Calculated properties

(100)-oriented GaNi₂Sb surface in Pmn2₁, film thickness 3.7 Å / GGA-PBE / D(E) averaged from about 0.2 eV below to about 0.2 eV above E_F: 0.675 states/eV per atom
TaNbCN in R3m, neutral Nb vacancy, 28-atom cell, from the pure elements / r²SCAN / defect formation energy: 1.8 eV
α-zirconium in P6₃/mmc / RPBE / atomic volume: 24 Å³ per atom; vs expt.: volume 23.28 Å³/atom (diffraction)
GaMg₂Li in Fm3̄m, lithium-site indium, site fraction 1/8 / LDA (remark: doubtful: the k-mesh, or the interpolation on it, may be too coarse) / D(E) averaged from about 0.4 eV below to about 0.4 eV above E_F: 0.252 states/eV per atom
iron(III) oxide (Fe₂O₃) in R3̄c, (101̄1) facet, film thickness 7.8 Å / rigid-ion Morse (force field) / surface formation energy: 4.2 J/m2; vs expt.: Fe2O3 (haematite, R-3c): mean surface energy 1.357 J/m² (surface free energy in vacuo)
Cd2ZnSSe2 in I-4m2, (100) surface, 8.4 Å film / r²SCAN+D3(BJ) / electron affinity χ: 4.0 eV
Ni3Ag3Sn2 in P-4m2, Fe substituting for Ni (site 2 of 3), 16.7% Fe / r²SCAN / D(E) averaged from about 0.4 eV below to about 0.4 eV above E_F: 0.513 states/eV per atom / DOS spin polarization near E_F: -9.96 % / net spin magnetisation per cell: 2.789 Bohr magnetons / maximum spin magnetic moment on a single atom: 2.794 Bohr magnetons
GST124 (GeSb₂Te₄) in R3̄m, (101̄1) facet, film thickness 3.7 Å / PET-OMAD-S (machine-learned potential) / surface formation energy: 0.4 J/m2